Computed values

[DFT-PBE] NaGaTe2 in #122: crystal density = 4.11 g/cc, decomposition energy (negative if stable) = -3 meV per atom, cohesion energy = 2.73 eV/atom
[DFT-r2SCAN] ThTi2N4 in Pmmn: crystal density = 6.97 g/cc, decomposition energy (negative if stable) = 49 meV per atom, cohesion energy = 6.63 eV/atom
[r2SCAN+rVV10] K2BaSrAs2 in #187: net magnetic moment μ = 0.0 μB/atom
[DFT-r2SCAN] HoMn2Si2 in #139: formation energy from the elements = -0.6 eV/atom
[DFT-r2SCAN] HfFeRu2 in #225: largest atomic magnetic moment = 3.40 μ_B, μ_0M_s = 0.83 T, magnitude of the spin polarization at the Fermi level = 57 %, energy advantage of parallel spin alignment over the best alternative arrangement = 33.2 meV per magnetic atom
[DFT-r2SCAN] Gd2OsO7 in #63: electron band mass = 4.21 m₀
[r2SCANh] titanium dibromide in #164: formation energy from the elements = -1.5 eV/atom [lab value: formation enthalpy = -402 kJ/mol (298.15 K)]
[r2SCANh] Cs2AgCuO2 in #12: formation energy from the elements = -1.0 eV/atom
[r2SCAN+U] CoMnO3(OH) in #4: shear modulus G = 144 GPa, Young's modulus = 350 GPa
[r2SCAN+rVV10] Cs2HgNiCl6 in I4/mmm: volume per atom = 28 Å3/atom
[HSEsol] NaLiMg3Te4 in #215: formation energy from the elements = -1.0 eV/atom
[r2SCAN+rVV10] TlInF6 in #148: volume per atom = 14 Å3/atom
[r2SCAN+U] Li3NiMn2F12 in I41md (remark: the magnetic order is undecided): energy advantage of parallel spin alignment over the best alternative arrangement = -8 meV per magnetic atom
[r2SCAN+rVV10] HfTiSe4 in #164: formation energy from the elements = -1.4 eV/atom
[r2SCAN+rVV10] Na2Mn3Cl8 in #166: volume per atom = 23 Å3/atom [lab value: volume = 24.19 Å³/atom (diffraction)]
[DFT-HSE06] MgTiNi2Sb2 in #122: theoretical lowest direct bandgap = 0.54 eV [lab value: MgTiNi2Sb2 (alloy, F-43m): band gap = 0.22 eV (thermal activation of electrical conductivity)]
[r2SCAN+rVV10] Cs2SrSnI6 in #123: formation energy from the elements = -1.4 eV/atom
[r2SCAN+rVV10] MoTeSe in #187: crystal density = 7.28 g/cc, decomposition energy (negative if stable) = 31 meV per atom, cohesion energy = 4.24 eV/atom
[DFT-HSE06] KCuZrSe3 in Cmcm: formation energy from the elements = -1.3 eV/atom
[r2SCAN+U+rVV10] Co2WCl7 in P2/c: crystal density = 3.53 g/cc, decomposition energy (negative if stable) = 37 meV per atom
[r2SCAN+rVV10] ZnMnSbF7 in #1: crystal density = 4.80 g/cc, decomposition energy (negative if stable) = 27 meV per atom, cohesion energy = 4.05 eV/atom
[r2SCAN with independent particles and G0W0's gap, where absorption reaches 1 per μm] boron phosphate in #218, gap: G0W0, wavelength: 157, thickness: 500 (remark: 1.20 eV above the gap): E(α = 1 μm⁻¹) = 11.94 eV
[DFT-r2SCAN] PdRuO4 in #65: volume per atom = 11 Å3/atom
[r2SCAN+rVV10] Ba2Bi2O2Se3 in #12: theoretical band gap = 1.6 eV
[DFT-PBE] BaNdTi2O6 in #123 (remark: 4f moments left out): net magnetic moment μ = 0.0 μB/atom
[DFT-r2SCAN] ScCrFeSi2 in I-4m2: crystal density = 4.71 g/cc, decomposition energy (negative if stable) = 31 meV per atom, cohesion energy = 4.79 eV/atom, electronic DOS g(EF) = 0.37 per eV per atom
[r2SCAN+U+rVV10] CaMn2Br6 in #58: formation energy from the elements = -1.6 eV/atom
[r2SCAN+rVV10] LiMnGeF7 in C2: crystal density = 3.70 g/cc, cohesion energy = 4.41 eV/atom
[r2SCANh] Mg2SnP2Te in #36: volume per atom = 27 Å3/atom
[DFT-r2SCAN] Mg4Pd7As6 in #229: net magnetic moment μ = 0.0 μB/atom
[r2SCANh] PbBeO2 in P3121: net magnetic moment μ = 0.0 μB/atom
[r2SCAN+U] Li2BaNiO4 in #121: net magnetic moment μ = 0.5 μB/atom